Calculations on Ni2GaSb (nickel gallium antimonide) [#31] (-1.2% uniaxial strain along [001]) with PBE yield a computed band gap of 0.00 eV. With PBEsol, we obtain for Cs2NaAuCl6 (cesium sodium gold chloride) [#139] a computed band gap of 0.96 eV. With r2SCAN, we obtain for Cd3Ga8 intermetallic [#71] a D(E) averaged from about 0.4 eV below to about 0.4 eV above EF of 0.338 states/eV per atom. With LDA, we obtain for BaTi3O6 [P4/mmm] a D(E) averaged from about 0.2 eV below to about 0.2 eV above EF of 0.564 states/eV per atom, a spin polarisation near the Fermi level of 69.29 % and a maximum atom-resolved spin moment of 0.924 Bohr magnetons. Calculations on Mo6NiS8 (molybdenum nickel sulfide) [#148] (at 8 GPa) with PBEsol yield an a-axis lattice constant of 8.942 Å, a lattice parameter c of 10.25 Å, a volumetric mass density of 6.250 g cm⁻³, a mean nearest-neighbor separation of 2.324 Å, a shortest S–neighbor distance in the first coordination shell of 2.132 Å and a d_max from S to its first coordination shell of 2.477 Å. With PBE+D3+U, we obtain for TmAu intermetallic [#221] (on the lattice of TmHg) a magnetic moment of 0.71 μB per atom. Calculations on ordered Sn0.4Ge0.6Te [#12] with PBE yield a computed direct gap Eg,dir of 0.186 eV. With PBEsol, we obtain for lutetium scandium oxide [#156] an average electron effective mass of 0.99 m_0. Calculations on tantalum(V) oxide [#55] (+2.4% biaxial strain in the (010) plane) with PBE yield a computed direct gap Eg,dir of 2.952 eV. As measured, unstrained Ta2O5 (Amm2) has a band gap of 4.0 eV (powder, diffuse reflectance). Calculations on In4Al2P3Sb3 [#156] (+2.25% uniaxial strain along [0001]) with PBEsol yield an a-axis lattice constant of 4.278 Å, a lattice parameter c of 21.56 Å, a volumetric mass density of 4.722 g cm⁻³, a mean nearest-neighbor separation of 2.580 Å, a shortest P–neighbor distance in the first coordination shell of 2.383 Å and a d_max from P to its first coordination shell of 2.606 Å. Calculations on common salt [#186] (on the lattice of AgCl) with PET-OMat-S (machine-learned potential) yield a lowest Γ-point phonon frequency excluding acoustic modes (imaginary reported as negative) of 35.06 cm^-1. Calculations on SnGe2SiO8 [#44] (+3% biaxial strain in the (100) plane) with rigid-ion Morse (force field) yield a volume of 10.1 A^3/atom. Calculations on WTaS4 (tungsten tantalum sulfide) [#164] with rev-vdW-DF2 yield a computed band gap of 0.00 eV. With Stillinger-Weber (force field), we obtain for ordered Zn0.5Hg0.5Se [#115] an elastic stiffness c44 of 23.32 GPa, a νH of 0.331, a polycrystalline longitudinal sound velocity of 3.546 km s⁻¹, a transverse acoustic velocity vT in polycrystalline form of 1.781 km s⁻¹ and a θD from the mean sound velocity of 202.6 K. With PET-MAD-S 1.6 (machine-learned potential), we obtain for Hf2Ti6CN3 [C2/m] a bulk elastic modulus of 182 GPa. With LDA, we obtain for 3R-molybdenum(IV) selenide a volume of 19.3 A^3/atom.